Simulation summary

LDA predicts that VZnBr4 (C2/m, No. 12) (remark: not the ground state) has a largest on-site spin moment of 2.558 Bohr magnetons and a harmonic mean of the directional hole effective masses of 1.651 m_0.

GAM gives LiRuF6 (P312, No. 149) a largest on-site spin moment of 2.188 Bohr magnetons.

PBEsol+D3(BJ) predicts that CuC4N2H4Cl2 (C2/m, No. 12) (at 1.5 GPa) has a largest on-site spin moment of 0.523 Bohr magnetons.

HSE predicts that FeF4 (Cmmm, No. 65) (+1.5% uniaxial strain along [100]) (remark: not the ground state) has a largest on-site spin moment of 3.333 Bohr magnetons.

GGA-PBEsol gives Mg3Sc4Ir (P4/mmm, No. 123) (remark: doubtful) a largest on-site spin moment of 0.036 Bohr magnetons.

In experiments on unstrained NiTiO3 (R-3), the ordered moment is 2.25 μB (powder, for Ni, neutron diffraction). HSE predicts that ilmenite-type NiTiO3 (+1.5% uniaxial strain along [1-100]) (remark: not the ground state) has a largest on-site spin moment of 1.740 Bohr magnetons, a strain energy of 1.783 meV/atom and a longitudinal stress in uniaxial tension (+) or compression (−) of 3.799 GPa.

sX-LDA predicts that RuAlCl6 (R-3m, No. 166) (+1% uniaxial strain along [0001]) (remark: not the ground state) has a largest on-site spin moment of 0.983 Bohr magnetons.

LDA+U predicts that VInSbF6 (P3, No. 143) has a largest on-site spin moment of 2.615 Bohr magnetons.

r²SCAN predicts that ZrMn2O6 (P-31m) (on the lattice of TiMn2O6) has a largest on-site spin moment of 2.539 Bohr magnetons.

LDA gives CaNiMnGe2 (I-4m2, No. 119) (remark: doubtful: the cells may be in different spin or electronic states, so their differences needn't come from the stated change) a largest on-site spin moment of 0.979 Bohr magnetons.

HSE06+SOC gives Cs2PuBr3Cl3 (P1, No. 1) a largest on-site spin moment of 3.676 Bohr magnetons and a maximum absolute local orbital moment of 4.152 Bohr magnetons.

r²SCAN predicts that Bi2CrInO6 (R3) has a largest on-site spin moment of 2.570 Bohr magnetons.